formula; symmetry; case; lab value; method; calculated band-gap energy [eV]
rhombohedral Al9N7O3; R3m, No. 160; -; -; HSE06; 2.8
SrAg2SiS4; I222; -; SrAg2SiS4 (tetragonal, I-42m): band gap 2.08 eV; an optimally tuned hybrid with spin-orbit coupling; 2.2
rhombohedral AgS2Sc; R-3m, No. 166; -; -; r2SCAN; 1.7
tetragonal BaCa2Sb2; I4/mmm, No. 139; -; -; HSEsol; 0.5
triclinic Br3Ir5Se6; P1, No. 1; -; -; r²SCAN+rVV10; 0.5
YBS3; Pna21; -; -; r2SCAN; 2.7
monoclinic ClF4Ru; C2/m, No. 12; -; -; r²SCAN+rVV10; 1.5
LiYP2Se6; P-31c; -; -; HSE06; 2.6
monoclinic CrO4Os; P21/c, No. 14; -; -; r²SCAN+U; 0.4
orthorhombic K5RbS3; Imm2, No. 44; -; -; r²SCAN+rVV10; 2.6
cubic BInZr3; Pm-3m, No. 221; -; -; r2SCAN; 0.0
orthorhombic N2OS3U3; Pmmn, No. 59; -; -; r²SCAN+rVV10; 0.0
orthorhombic KNi2Se4V; Pma2, No. 28; -; -; r2SCAN; 0.0
betaII-lithium zinc silicate; -; -; -; DD-r²SCANH with spin-orbit coupling; 8.0
TaNbS; P4/nmm; -; -; r2SCAN; 0.0
trigonal CaF6NaY; P3, No. 143; -; -; HSE06; 9.8
tetragonal SrS·2H2O; P4mm, No. 99; -; -; r²SCAN+rVV10; 4.3
MgSiAs2; P21; start: r²SCAN; MgSiAs2 (I-42d): band gap 1.83 eV; GW (G0W0@r²SCAN); 2.1
TlNpO3; P4/mbm; -; -; r2SCAN; 0.6
tetragonal Br4Cs2F2Pd; I4/mmm, No. 139; -; -; HSE06; 1.2
alpha-titanium nitride bromide; -; -; -; HSE06+D3; 1.6
orthorhombic H6Mg2Ti; Immm, No. 71; -; -; r2SCAN; 0.0
monoclinic B2HNO2; Cc, No. 9; -; -; HSE06; 9.8
orthorhombic rubidium perchlorate; Cmcm, No. 63; -; -; r2SCAN; 6.4
Mn5O8; R-3m; -; -; r2SCAN; 0.2
PbO; P213; -; PbO (α-PbO litharge, tetragonal, P4/nmm): band gap 1.92 eV; HSE06; 3.2
rhombohedral N2NaU; R-3m, No. 166; -; -; r2SCAN; 0.8
orthorhombic Bi2Cs2Pd; Cmcm, No. 63; -; -; HSE06; 0.0
orthorhombic At4BeIn2; Fddd, No. 70; -; -; HSE06; 2.4
monoclinic O8Ta2ZnZr; P2, No. 3; -; -; evGW0; 5.7
tetragonal CuGaI4; P-42c, No. 112; -; -; HSE06; 2.7
tetragonal ordered Ba0.5Sr0.5HfO3; P42/mcm, No. 132; -; -; HSE06; 5.4